## B2NP (No. 156), -1% biaxial strain in the (11-20) plane
GW (G₀W₀@PBE) results
calculated smallest direct gap: 1.847 eV

## Mg3Zn5O8 (P3m1)
MACE-MPA-0 (machine-learned potential) results
volume: 12.3 Å³ per atom

## HfOSe (No. 216)
rSCAN results
volume: 17.3 Å³ per atom

## GaBNAs (No. 156), at 1 GPa
DFT-LDA results
volume: 13.4 Å³ per atom

## Pb3ZrTi2O9 (P4mm)
DFT (PBEsol) results
mean electron effective mass: 0.82 electron masses

## Ni2CoSn (Fm-3m)
optB88-vdW results
volume: 13.4 Å³ per atom

## V2Rh2Pd (No. 63)
DFT (PBE) results
formation energy: -0.28 eV per atom

## ordered W0.25Mo0.75O3 (No. 6), -0.75% uniaxial strain along [100]
rVV10 results
lattice constant a: 3.877 Å
lattice constant b: 3.736 Å
lattice constant c: 14.20 Å
density: 5.357 g/cm³
mean distance to the nearest neighbour: 1.785 Å
shortest distance from Mo to its first shell of neighbours: 1.688 Å

## In4AlN2Sb3 (R3m)
DFT (PBEsol) results
remark: doubtful
density of states within about 0.2 eV of the Fermi level: 0.204 states/eV per atom

## ordered Ge1.5Sn1.5N4 (No. 166), +2% biaxial strain in the (11-20) plane, other dimensions held
DFT (PBEsol) results
mean distance to the nearest neighbour: 2.006 Å
shortest distance from N to its first shell of neighbours: 1.910 Å
longest distance from N to its first shell of neighbours: 2.194 Å

## ordered SrHf0.5Ti0.5O3 (No. 123), +0.5% uniaxial strain along [110]
DFT (PBEsol) results
mean transverse strain: -0.099 %

## InGe2SbS5, 2D sheet, +2.4% biaxial strain in its plane
HSE06@PBE results
calculated smallest direct gap: 1.201 eV

## Zn3S2Se (Imm2), -2% biaxial strain in the (010) plane
DFT (PBEsol) results
volume: 19.8 Å³ per atom

## WMo6CrN8 (Pm)
DFT-LDA results
shortest distance from N to its first shell of neighbours: 2.048 Å
longest distance from N to its first shell of neighbours: 2.206 Å

## monoclinic HfO2 (P21/c), +2.4% uniaxial strain along [010]
DFT (PBE) results
lattice constant a: 5.113 Å
lattice constant b: 5.337 Å
lattice constant c: 5.299 Å
density: 9.800 g/cm³
mean distance to the nearest neighbour: 2.103 Å
shortest distance from Hf to its first shell of neighbours: 2.070 Å
observed: HfO2 (P21/c): a = 5.117, b = 5.175, c = 5.291 Å (on the paper's own axes); unstrained HfO2 (monoclinic, baddeleyite type, P21/c): density = 10.108 g/cm³ (298 K, X-ray density)

## CaGa2 (No. 227)
r2SCAN meta-GGA results
bulk modulus: 57 GPa